Task: estimate the DFT-r2SCAN result for Y2Nb2C3 (space group C2/m).
Answer: theoretical density 6.04 g cm⁻³, energy relative to the most stable decomposition products 5 meV atom⁻¹, atomization energy per atom 6.85 eV atom⁻¹ and DOS at EF 0.42 per eV per atom

Q: What does r2SCAN+rVV10 give for rock-salt NbC (space group Fm-3m) (no spin)?
A: The theoretical density is 7.77 g cm⁻³, the atomization energy per atom is 7.89 eV atom⁻¹ and the DOS at EF is 0.348 per eV per atom.
As measured, NbC (cubic, Fm-3m) has a cohesive energy of 8.17 eV per atom (atomization energy from thermochemical data at 298 K). As measured, NbC (fcc, Fm-3m) has a density of 7.8 g/cm³ (pyrolytic deposit).

Task: estimate the DFT-r2SCAN result for monoclinic Zr8C3O2 (space group C2/m, No. 12).
Answer: incompressibility 170 GPa

Task: estimate the DFT-r2SCAN result for a rhombohedral LiGdS2(0001) slab (space group R-3m, No. 166) (remark: may be polar).
Answer: E_surf 1.21 J/m^2

Q: What does DFT-r2SCAN give for orthorhombic potassium monophosphide (KP) (space group P212121, No. 19)?
A: The volume is 27.9 A^3/atom.
In the lab, KP (P212121) shows a volume of 27.59 Å³/atom (diffraction).

Q: What does DFT-HSE06 give for tetragonal CuAl3As2Te2 (space group P-4m2, No. 115)?
A: The volume is 25.2 A^3/atom.

Q: What does DFT-HSE06 give for tetragonal Hg2Au3In3Te8 (space group P-4, No. 81)?
A: The calculated electronic band gap is 0.00 eV.

Q: What does band alignment (HSE06, as a correction to r2SCAN+rVV10) give for an alpha-germanium(IV) nitride(0001) slab (remark: about 0.3 eV more on a face of like energy)?
A: The lower of the electron and hole barrier heights from silicon calculated with HSE06 is 0.69 eV and the CBO vs Si (HSE06, most stable facet) is 0.69 eV.

Q: What does DFT-r2SCAN give for tetragonal ZrMoN (space group P4/nmm, No. 129)?
A: The γ (most stable face and termination, N-rich limit) is 1.27 J/m^2 and the N-rich-limit work function ϕ of the energetically favoured termination of the easiest-to-form face is 1.51 eV.

Q: What does DFT-r2SCAN give for rhombohedral BaAg2Ga (space group R-3m, No. 166)?
A: The net magnetization is 0.00 μB/atom.

Task: estimate the DFT-HSE06 result for K3SnTe3 (space group P21/c).
Answer: calculated electronic band gap 2.02 eV

Q: What does DFT-r2SCAN give for a FeB-type zirconium monogermanide(210) slab (remark: on (210), O next to Zr, H to Ge and Zr)?
A: The energy barrier for H2O dissociation from the molecularly adsorbed state (r²SCAN) is 0.71 eV, the transition-state energy ETS for dissociative adsorption of H2O (r²SCAN) is -0.21 eV and the DFT-r2SCAN energy of side-by-side H2O dissociation products is -0.70 eV.